Simulation summary

A sheet of Bi4Te3Se3 was studied in r²SCAN, where its ionization potential equals 5.89 eV.
Au<sub>Mg</sub> in face-centered cubic magnesium (sublattice concentration 1/27) was studied in PBEsol+D3(BJ) (remark: doubtful: it includes the strain energy of another functional's geometry), where its substitution energy equals -1.07 eV.
Within PBEsol, HfSi (hafnium monosilicide) (space group P6<sub>3</sub>/mmc, #194) (remark: doubtful: it includes the strain energy of another functional's geometry) is found to have an energy of formation of -0.46 eV per atom. Experiment gives HfSi (Pnma) a formation enthalpy of -142 kJ/mol (298 K).
Within CHGNet 0.3.0+D3(BJ) (machine-learned potential), a nanosheet of PtS<sub>2</sub> (platinum disulfide) (space group P-3m1, #164) (5-layer stack) is found to have a cleavage energy of 0.68 J/m².
the tungsten rhenium selenide WReSe<sub>4</sub> (space group Cm, #8) was studied in optB88-vdW, where its density of states within about 0.2 eV of the Fermi level equals 0.444 states/eV per atom.
Within SevenNet-l3i5 (machine-learned potential), the cadmium gold phosphide CdAu<sub>3</sub>P<sub>6</sub> (space group C2, #5) is found to have a bulk modulus of 66 GPa.
Within GW (G0W0@PBE), 3R-WS2 (space group R3m) is found to have a calculated band gap of 1.30 eV. Measurements on WS2 (R3m) find an optical gap of 2.07 eV (3R).
A sheet of 2H-CdI2 (space group P-3m1) (1 layer) was studied in LDA, where its calculated smallest direct gap equals 2.499 eV. In experiments on CdI2 (P63mc), the smallest direct gap is 3.8 eV (at an unstated temperature, by optical reflectivity, on a single crystal).